First-principles data

Crystal	Space group	System	expt.	Method	Volume [Å^3/atom]
Y2Se2Te	I-4m2, No. 119	at 4 GPa	-	GGA-PBE	31.9
TiWSe5	Pmn21	at 2.5 GPa	-	PET-OMat-S (machine-learned potential)	28.8
Ga2PSb	P4/mmm, No. 123	-	-	WC	20.2
zinc-blende mercury selenide	-	under biaxial strain of +1.5% in the (001) plane	unstrained HgSe (F-43m): volume = 28.15 Å³/atom (diffraction)	PET-OMAD-S (machine-learned potential)	29.0
HgSiN2	P3m1, No. 156	-	-	r2SCAN meta-GGA	12.3
10H-SiC	P3m1	-	volume = 10.34 Å³/atom (diffraction)	Tersoff (force field)	9.8
Pb3SeTe2	P-3m1, No. 164	at 2 GPa	-	PET-OMat-S (machine-learned potential)	32.1
WMoS4	P-6m2, No. 187	under biaxial strain of +1.5% in the (0001) plane	-	PBE+D3(BJ)	17.8
NaGe5	P-421m	-	-	GGA-PBEsol	20.5
ZrAl5C6	C2/m, No. 12	-	-	r2SCAN meta-GGA	10.3
orthorhombic SrCuO2	-	under biaxial strain of -1.5% in the (001) plane	-	PET-OMAD-S (machine-learned potential)	13.7
LaNiCdSi	Cmmm, No. 65	-	-	SevenNet-0 (machine-learned potential)	20.8